Computed values

Task: estimate the DFT-r2SCAN result for ErFe2Al in No. 194.
Answer: shear modulus 51 GPa and E-modulus 130 GPa

Q: What does DFT-HSE06 give for Ag<sub>2</sub>HgSiSe<sub>2</sub>S<sub>2</sub> in C2?
A: The calculated VBM–CBM gap is 1.27 eV.

Task: estimate the DFT-r2SCAN result for trititanium aluminide in P6<sub>3</sub>/mmc.
Answer: line resistivity at 8 nm linewidth and 300 K (square cross-section, r2SCAN with any spin-orbit coupling correction) 39.3 μΩ cm, τ<sub>Drude</sub>(300 K) 19.1 fs, ρ<sub>ph</sub>(77 K) from Ziman's formula (r2SCAN, with any SOC correction) 5.45 μΩ cm, r2SCAN plasma frequency 2.24 eV, d ln ρ<sub>e</sub>-ph/dT at T = 300 K (r2SCAN, SOC-corrected where applicable) 0.386 % per K and ρ<sub>max</sub>/ρ<sub>min</sub> over directions (r2SCAN, SOC-corrected where applicable) 3.11

Task: estimate the Boltzmann equation in r2SCAN result for Lu<sub>2</sub>MoO<sub>6</sub> in C2/c.
Answer: ratio of coherence conductivity κ<sub>c</sub> to total lattice thermal conductivity κ<sub>L</sub> at 300 K (BTE with the r2SCAN functional) 21.00 %, κ<sub>L</sub> anisotropy (max/min) at 300 K from the r²SCAN phonon BTE 1.44, lattice thermal conductivity along the least conductive direction at 300 K (r2SCAN) 2.21 W/m-K, average phonon broadening relative to mode frequency at 300 K from the BTE with the r2SCAN functional 2.60 % and direction-averaged lattice contribution to the thermal conductivity at 300 K from Boltzmann transport theory at the r2SCAN level 2.60 W/m-K

Q: What does DFT-r2SCAN give for HfVGe in I4/mmm?
A: The shear modulus is 88 GPa and the E-modulus is 219 GPa.

Q: What does DFT-r2SCAN give for CuIn<sub>2</sub>PS<sub>2</sub> in I-4m2?
A: The calculated VBM–CBM gap is 0.22 eV.

Q: What does mBJ give for full-Heusler Fe<sub>2</sub>TiSi?
A: The band gap calculated with the modified Becke–Johnson potential is 0.98 eV.
In the lab, Fe2TiSi (full Heusler L2_1, Fm-3m) shows a band gap of 0.4 eV (film, 300 K, optical absorption).

Q: What does PBEsol, for the best-conducting or the mean polarisation give for LiCu<sub>2</sub>Ge in Fm-3m (wavelength: 633, thickness: 10)?
A: The first plasmon energy E<sub>p</sub> (best-conducting or mean polarisation) is 1.98 eV.

Task: estimate the DFT-PBEsol result for the (301) surface of ScV2Al4 in I4/mmm.
Answer: work function Φ 4.06 eV

Q: What does Boltzmann equation in r2SCAN give for Ag2MoO4 in Fd-3m?
A: The mean relative phonon linewidth at 300 K (r2SCAN) is 15.5 %.

Q: What does r2SCAN+rVV10, with independent particles give for InAs2Se6 in C2/c?
A: The film extinction coefficient at 365 nm is 1.62 and the refractive index n of the film at 365 nm is 2.67.

Q: What does DFT-r2SCAN give for the (10-11) surface of CaLaZn10 in P6/mmm?
A: The surface formation energy is 1.08 J m⁻².